According to r2SCAN meta-GGA, intermetallic CuHf [Pm-3m] (remark: doubtful) has a magnetization M of 0.00 μB per atom.
According to DFT (PBE), Ga3Al3P2As4 [P3m1] (+1.12% shear strain between [1-100] and [0001]) (remark: doubtful) has an effective mass of electrons of 0.11 m₀.
Measurements on PtSi (Pnma) find a volume of 14.79 Å³/atom (diffraction). At the DFT (PBE) level, PtSi [P63/mmc] shows a volume per atom of 16.1 Å3/atom.
According to vdW-DF-C09, BaPd2Sb2 [P4/mmm] has a min. optical phonon freq. at Γ (imag. as negative) of 53.24 1/cm.